Calculated properties

trigonal ordered W0.5Mo0.5S1.5Se0.5 in P3m1, #156 | PBE+D3(BJ) | volume: 17.9 Å³/atom
trigonal PtS2 (platinum disulfide) in P-3m1, #164, uniaxial strain ∥ [1-100]: -1.6% | DFT (LDA) | volume: 16.3 Å³/atom; vs observed: unstrained PtS2 (P-3m1): volume 18.26 Å³/atom (diffraction)
tetragonal ordered Ca0.5Sr0.5TiO3 in P4mm, #99, ε_biax = +1.5% in the (001) plane | DFT-PBE (remark: doubtful) | mean electron effective mass: 0.65 m_e
bcc iron | DFT-PBEsol | density of states within about 0.2 eV of the Fermi level: 0.954 states/eV per atom | mean Fermi velocity: 4.144 10⁵ m/s | spin polarisation near the Fermi level: 44.32 % | shear modulus (Hill average): 102.1 GPa | Young's modulus (Hill average): 266.5 GPa | elastic constant C11: 326.7 GPa; vs observed: shear modulus 81.2 GPa (polycrystal, 10 MHz pulse-echo), Young's modulus 197 GPa (refined iron), C11 228 GPa (single crystal, 298 K, adiabatic)